r2SCAN meta-GGA predicts that wurtzite Si0.5Ge0.5 (space group P6_3mc) has an energy relative to the P3m1 structure of 8.49 meV/atom.

PET-OMAD-S (machine-learned potential) predicts that VWN (space group P4/nmm) has a bulk modulus of 303 GPa.

DFT (PBE) predicts that ordered HTa0.5Nb0.5O3 (space group R32) has a hole mass (harmonic mean over directions) of 0.790 m_e.

r2SCAN meta-GGA gives LiCr3O2F6 (space group P2_1/c) a magnetic moment of 0.25 μB per atom.

PBE0@PBE predicts that PbCl2 (space group Fm-3m) has a calculated smallest direct gap of 5.948 eV. Experimentally, PbCl2 (orthorhombic, Pnma) has a band gap of 4.88 eV (298 K).

DFT (PBEsol) predicts that Pb2CoZnS4 (space group P4/mmm) (under 1 GPa) has a density of states within about 0.2 eV of the Fermi level of 0.573 states/eV per atom, a spin polarisation near the Fermi level of -73.50 % and a largest spin moment on one atom of 1.353 μB.

MACE-MPA-0+D3(BJ) (machine-learned potential) gives ordered Hf0.5Zr0.5O2 (space group Pc) (ε_[100] = -1%, uniaxial) a volume of 11.8 Å³ per atom.

rev-vdW-DF2 gives Be (space group P6_3/mmc) a density of states within about 0.2 eV of the Fermi level of 0.067 states/eV per atom, a shear modulus (Hill average) of 152.7 GPa, a Young's modulus (Hill average) of 322.8 GPa, an elastic constant C11 of 299.7 GPa, an elastic constant C12 of 29.93 GPa and an elastic constant C13 of 16.94 GPa. Measurements on it find a shear modulus of 138 GPa (polycrystal, commercial sheet), a Young's modulus of 303 GPa (hcp), a C11 of 292.3 GPa (single crystal, 298 K, adiabatic), a C12 of 26.7 GPa (hcp, single crystal, 298 K) and a C13 of 14 GPa (single crystal, 300 K).